First-principles data

Formula; Symmetry; System; Method; Remark; Result; experimental value
Cu2FeSc8; No. 12; -; DFT (PBEsol); -; bulk modulus 78 GPa; -
breyite (calcium metasilicate); No. 2; substitutional Sn on the Si site (site 1 of 3), 1 of 6 replaced; r2SCAN+rVV10; -; substitution energy 5.4 eV; -
L21 GaNi2V; -; -; DFT (r2SCAN); -; "lattice constant a 5.744 Å; density 8.345 g/cm³; mean distance to the nearest neighbour 2.487 Å; mean distance from Ni to its 8 nearest neighbours 2.487 Å"; a = 5.806 Å (diffraction)
Al5Co4Fe; No. 123; neutral Al monovacancy (site 2 of 3), 40-atom supercell, elemental reference states; MACE-MPA-0 (machine-learned potential); -; formation energy 3.1 eV; -
Ti5In; -; (010) film, about 12 Å thick, with Zr for the outermost Ti; DFT (PBEsol); -; work function 4.3 eV; -
WRuO5; No. 38; substitutional Se on the O site (next to 2 Ru and 1 W), 1 of 20 replaced; hybrid DFT (HSE06); doubtful: the cell isn't fully relaxed; density of states within about 0.4 eV of the Fermi level 0.077 states/eV per atom; -
Hf2N2Se(1 0 0); No. 71; 7.1-Å-thick slab; DFT (PBEsol); -; surface energy 1.6 J/m2; -
GaInBAs3; No. 44; substitutional C on the As site (next to 2 B), 1 of 15 replaced; r2SCAN+D3(BJ); -; calculated gap between filled and empty levels 0.000 eV; -
Sc2S3 (scandium(III) sulfide); No. 70; substitutional La on the Sc site (site 2 of 2), 6.25% La substitution; DFT (r2SCAN); -; "calculated widest gap near the Fermi level 1.459 eV; calculated gap between filled and empty levels 1.459 eV"; undoped Sc2S3 (Fddd): band gap 2.8 eV
InRu4Sc5; No. 123; -; mBEEF; doubtful: it includes the strain energy of another functional's geometry; formation energy -0.6 eV/atom; -
ZnCaPbS3; No. 63; -; B3PW91; -; median energy of the optical transitions 6.004 eV; -
Al3Sc5N8; No. 166; substitutional C on the N site (site 3 of 4), 4.17% C substitution; DFT (PBEsol); doubtful; "net spin moment of the cell 0.103 μB; largest spin moment on one atom 0.033 μB"; -